Computed values

At the PET-OMat-S (machine-learned potential) level, rhombohedral ordered Sn0.25Ge0.125Si0.625 in #160 (remark: without LO-TO splitting) shows an ω_max(Γ) of 452 1/cm.
At the r2SCAN meta-GGA level, CdHgS2 in P-4m2 (-2.25% biaxial strain in the (001) plane) (remark: without LO-TO splitting) shows an ω_max(Γ) of 288 1/cm.
According to GGA-PBE, hexagonal PbFCl in #194 (+1% uniaxial strain along [0001], other dimensions held) (remark: without LO-TO splitting) has an ω_max(Γ) of 235 1/cm.
At the PBE+D4 level, trigonal S (sulfur) in #152 (+0.8% biaxial strain in the (11-20) plane) (remark: without LO-TO splitting) shows an ω_max(Γ) of 457 1/cm. As measured, unstrained S (Fddd) has a highest zone-centre phonon of 476.8 cm⁻¹ (vibrational spectroscopy below 20 K).
At the GGA-PBEsol level, NaHg3 in Pm-3m (remark: without LO-TO splitting) shows an ω_max(Γ) of 155 1/cm.
At the GGA-PBEsol level, 8H-SiC in P63mc (+1% biaxial strain in the (0001) plane) (remark: without LO-TO splitting) shows an ω_max(Γ) of 933 1/cm. As measured, unstrained SiC (3C (zinc blende), F-43m) has a highest zone-centre phonon of 797.5 cm⁻¹ (292 K, FTIR reflectance).
According to PET-OMat-S (machine-learned potential), monoclinic PbHgZn2Te4 in #8 (remark: without LO-TO splitting) has an ω_max(Γ) of 171 1/cm.
According to PET-OMat-S (machine-learned potential), half-Heusler niobium iron antimonide (remark: without LO-TO splitting) has an ω_max(Γ) of 268 1/cm.
According to PET-OMat-S (machine-learned potential), monoclinic MnFe2Pd3 in #10 (remark: without LO-TO splitting) has an ω_max(Γ) of 234 1/cm.
According to rev-vdW-DF2, anatase TiO2 in I41/amd (-2.4% uniaxial strain along [001]) (remark: doubtful: the differences between the cells may be largely numerical noise or rounding; without LO-TO splitting) has an ω_max(Γ) of 628 1/cm. In experiments on unstrained TiO2 (anatase, I41/amd), the highest zone-centre phonon is 639 cm⁻¹ (powder, Raman).
According to PET-OMat-S (machine-learned potential), rhombohedral ordered AlP0.5Sb0.5 in #160 (+1% biaxial strain in the (0001) plane) (remark: without LO-TO splitting) has an ω_max(Γ) of 403 1/cm.
According to r2SCAN meta-GGA, orthorhombic HfPd in #63 (on the lattice of HfAl) (remark: without LO-TO splitting) has an ω_max(Γ) of 178 1/cm.